Computed values

We ran hybrid DFT (HSE06) on BiRbO2 in Pbcn and found that its theoretical band gap is 3.76 eV.
When cubic spinel Zn2GeO4 is calculated with DD-RSH-CAM with spin-orbit coupling, the theoretical band gap is 4.90 eV. As measured, Zn2GeO4 (R-3) has a band gap of 4.68 eV.
We ran hybrid DFT (HSE06) on HgSrBaGe in Imma and found that its theoretical band gap is 0.00 eV.
We ran r2SCAN+U on Fe2Sr3O5Cl2 in I4/mmm and found that its theoretical band gap is 2.64 eV. In experiments on Fe2Sr3O5Cl2 (I4/mmm), the band gap is 2.2 eV (ellipsometry).